With HSE06 hybrid DFT, we obtain for half-Heusler IrNbGe an average volume per atom of 17.7 A^3/atom. As measured, IrNbGe (Pnma) has a volume of 15.52 Å³/atom (diffraction). Calculations on Nb3CuAu2Zn6 in Cmmm (-2.4% uniaxial strain along [010]) with r2SCAN meta-GGA yield an average volume per atom of 15.2 A^3/atom.